We ran DFT-PBE on rhombohedral BaTiO3 (R3m) (+3% uniaxial strain along [0001]) (remark: doubtful) and found that its hole mass (harmonic mean over directions) is 1.280 m_e. We ran DFT-PBEsol on Sb3AlP4 (P-4m2) and found that its lowest optical phonon at the zone centre (negative if imaginary) is -47.79 cm⁻¹. In experiments on LuPO4 (I41/amd), a = 6.792, c = 5.955 Å (zircon) and the density is 6.53 g/cm³. When zircon-type LuPO4 is calculated with DFT-PBEsol, the lattice constant a is 6.796 Å, the lattice constant c is 5.952 Å, the density is 6.524 g/cm³ and the mean distance to the nearest neighbour is 1.665 Å. We ran PET-MAD-S 1.6 (machine-learned potential) on zinc-blende BeS (+1.6% uniaxial deformation along [111]) and found that its mean lattice thermal conductivity at 300 K is 144.3 W/(m K), its lattice thermal conductivity across the c axis at 300 K is 146.6 W/(m K), its lattice thermal conductivity along the c axis at 300 K is 139.9 W/(m K) and its mean lattice thermal conductivity at 300 K with a single isotope of each element is 155.2 W/(m K). When half-Heusler LiZnAs ((001) plane strained biaxially by -3%) is calculated with DFT-PBEsol, the lowest optical phonon at the zone centre (negative if imaginary) is 190.1 cm⁻¹, the mean lattice thermal conductivity at 300 K is 8.812 W/(m K), the lattice thermal conductivity across the c axis at 300 K is 8.383 W/(m K), the lattice thermal conductivity along the c axis at 300 K is 9.669 W/(m K) and the mean lattice thermal conductivity at 300 K with a single isotope of each element is 9.034 W/(m K). Measurements on V3Sn (Pm-3n) find a volume of 14.99 Å³/atom (diffraction). When A15 V3Sn is calculated with DFT (LDA), the volume is 14.3 Å³/atom. When NaN3 (R-3m) (+0.8% biaxial strain in the (0001) plane) is calculated with DFT-PBEsol (remark: without LO-TO splitting), the highest zone-center phonon frequency is 2245 cm-1. When hexagonal InGaO3 (+1.6% uniaxial deformation along [0001], cell otherwise fixed) is calculated with DFT-PBEsol, the mean distance to the nearest neighbour is 2.005 Å, the shortest distance from Ga to its first shell of neighbours is 1.922 Å and the longest distance from Ga to its first shell of neighbours is 1.989 Å. We ran revPBE+D3(BJ) on zinc-blende CdS (F-43m) ((111) plane strained biaxially by -1%) and found that its energy relative to the unstrained cell is 1.517 meV/atom and its mean in-plane stress, positive in tension is -0.897 GPa. We ran PET-OMAD-S (machine-learned potential) on RhZn (Pm-3m) and found that its bulk modulus is 190 GPa. When SnN3 (R-3m) is calculated with DFT (LDA), the volume is 10.6 Å³/atom. In experiments on SiC (P63mc), the volume is 10.36 Å³/atom (6-layer polytype, diffraction). When moissanite-6H (SiC) (initially P63mc, polymorph 2) is calculated with GFN1-xTB (tight binding), the volume is 11.3 Å³/atom. Measurements on ZnPt3 (Pm-3m) find a volume of 14.75 Å³/atom (diffraction). When L12 ZnPt3 is calculated with optB88-vdW, the volume is 15.3 Å³/atom. In experiments on RhTe2 (Pa-3), the volume is 22.27 Å³/atom (diffraction). We ran DFT-PBE on pyrite-type RhTe2 and found that its volume is 23.4 Å³/atom. We ran DFT (LDA) on ScInN2 (P4/mmm) (at 12 GPa) and found that its computed smallest direct gap is 0.979 eV. As measured, ZnGeN2 (Pna21) has a highest zone-centre phonon of 785.9 cm⁻¹ (single crystal, polarized micro-Raman). When ZnGeN2 (R-3m) is calculated with MACE-MPA-0 (machine-learned potential) (remark: without LO-TO splitting), the highest zone-center phonon frequency is 524 cm-1. When CaPb2Bi2 (P-3m1) is calculated with PET-OMAD-S (machine-learned potential), the lowest optical phonon at the zone centre (negative if imaginary) is 33.54 cm⁻¹. We ran DFT-PBEsol on RbO3Cl (R3m) and found that its bulk modulus is 16 GPa. When LiI (Fm-3m) (-1.5% biaxial strain in the (001) plane) is calculated with mBJ, the hole mass (harmonic mean over directions) is 0.754 m_e. When Ga2PSb (P3m1) is calculated with DFT-PBEsol, the elastic Debye temperature is 308.5 K. Measurements on B (phase not stated) at ambient pressure find a band gap of 1.55 eV (298 K). We ran PBE+D3 on alpha-B (R-3m) (at 2.5 GPa) and found that its computed band gap is 1.37 eV. When RuSe2 (pyrite, Pa-3) at ambient pressure is measured, a = 5.933 Å and the density is 8.25 g/cm³. When RuSe2 (Pa-3) (at 6 GPa) is calculated with DFT-PBEsol, the lattice constant a is 5.852 Å, the density is 8.584 g/cm³, the mean distance to the nearest neighbour is 2.433 Å, the shortest distance from Ru to its first shell of neighbours is 2.433 Å, the longest distance from Ru to its first shell of neighbours is 2.433 Å and the change in volume is -3.354 %. We ran PET-OMat-S (machine-learned potential) on InTiAlP3 (P3m1) and found that its elastic constant C44 is 16.19 GPa, its Poisson's ratio (Hill average) is 0.353, its longitudinal speed of sound in a polycrystal is 5.424 km/s, its transverse speed of sound in a polycrystal is 2.587 km/s and its elastic Debye temperature is 304.8 K. We ran DFT-PBEsol on PtCu (I41/amd) and found that its resistivity from phonons at 300 K (in the basal plane) is 12.46 μΩ cm, its resistivity from phonons at 300 K (along c) is 12.58 μΩ cm, its electron-phonon coupling constant λ is 0.187 and its electrons' mean free path at 300 K is 12.08 nm.